Simulation summary

Calculations on Fe13Co2Ir (space group P4/mmm) with HSE06 yield a volume of 12.4 Å³/atom.

Calculations on the scandium silicide Sc3Si (space group Pnma) with MACE-MPA-0 (machine-learned potential) yield a volume of 22.0 Å³/atom.

Calculations on AgS2SeTa (space group Cmcm) with PBEsol yield a volume of 19.3 Å³/atom.

Calculations on Sr4SnO6 (space group R-3c) with MACE-MPA-0 (machine-learned potential) yield a volume of 16.0 Å³/atom.

Calculations on Al2InP2Sb (space group P3m1) with r2SCAN+SOC yield a volume of 24.8 Å³/atom.

Calculations on CGe2Si7 (space group R3m) with PET-OMAD-S (machine-learned potential) yield a volume of 18.4 Å³/atom.

Calculations on spinel GeMg2O4 with MACE-MPA-0 (machine-learned potential) yield a volume of 10.5 Å³/atom. Measurements on it find a volume of 10.01 Å³/atom (diffraction).

With HSE06, we obtain for Ge3NiPt2Ti2Zr (space group Cm) a volume of 17.2 Å³/atom.

With EAM (force field), we obtain for the Ti-Pt-Cu compound TiPt2Cu (space group I4/mmm) a volume of 14.4 Å³/atom.

With PET-MAD-S 1.6 (machine-learned potential), we obtain for As3Ba8H4Sb (space group I4mm) a volume of 29.7 Å³/atom.

With r²SCAN, we obtain for Hf2ZrMo3N6 (space group P-62m) a volume of 11.0 Å³/atom.

With PBEsol, we obtain for the Pt-Au compound PtAu (space group Cmmm) a volume of 16.1 Å³/atom.

With PBEsol, we obtain for Cu4SeSi2Te5 (space group P1) a volume of 24.6 Å³/atom.

With PBEsol, we obtain for the manganese boride MnB4 (space group Pnnm) a volume of 7.1 Å³/atom. Measurements on MnB4 (C2/m) find a volume of 7.33 Å³/atom (diffraction).

With vdW-DF, we obtain for AsLi6P (space group Amm2) a volume of 16.1 Å³/atom.

With MACE-MPA-0 (machine-learned potential), we obtain for C2N3Ti3Zr2 (space group C2/m) a volume of 11.0 Å³/atom.

Calculations on the titanium molybdenum nitride TiMoN (space group I4_1md) with PBEsol yield a volume of 11.8 Å³/atom.

Calculations on the Li-Cd-Ti compound Li2Cd2Ti (space group P4/m) with SevenNet-0 (machine-learned potential) yield a volume of 17.9 Å³/atom.

Calculations on the gold tin antimonide AuSnSb (space group Pbca) with PBEsol yield a volume of 24.7 Å³/atom.

With PBEsol, we obtain for Co2RuPdCu3 (space group Fmm2) a volume of 11.9 Å³/atom.

With PET-MAD-S 1.6 (machine-learned potential), we obtain for C4SiTiW2 (space group P3m1) a volume of 12.2 Å³/atom.

Calculations on the francium zinc cadmium antimonide Fr2ZnCdSb2 (space group Amm2) with HSE06 yield a volume of 40.4 Å³/atom.

With r²SCAN, we obtain for the magnesium zinc oxide MgZn2O3 (space group Fmmm) a volume of 9.6 Å³/atom.

Calculations on In2S3SeZn (space group Cm) with PET-OMat-S (machine-learned potential) yield a volume of 25.7 Å³/atom.

Calculations on B3CFeMn3 (space group Pm) with r²SCAN yield a volume of 8.4 Å³/atom.

With r²SCAN, we obtain for MgFe4Rh5 (space group P4/mmm) a volume of 13.7 Å³/atom.

With r²SCAN, we obtain for the Mo-W-Co-Pt compound MoWCo3Pt4 (space group Cm) (remark: doubtful) a volume of 13.9 Å³/atom.

Calculations on alpha-La2O6W with r²SCAN yield a volume of 15.1 Å³/atom. Experiment gives it a volume of 15.04 Å³/atom (298 K, diffraction).

Calculations on Rh5Cu (space group P4/mmm) with SevenNet-0 (machine-learned potential) yield a volume of 14.0 Å³/atom.

Calculations on the strontium calcium chromium oxide SrCaCr2O8 (space group C2/m) with CHGNet 0.3.0 (machine-learned potential) yield a volume of 15.6 Å³/atom.

Calculations on Cs2TaCl6 (space group P-3m1) with LDA yield a volume of 26.5 Å³/atom. In experiments on Cs2TaCl6 (Fm-3m), the volume is 30.10 Å³/atom (200 K, diffraction).

With SevenNet-0 (machine-learned potential), we obtain for Al2PSb (space group Fdd2) a volume of 24.8 Å³/atom.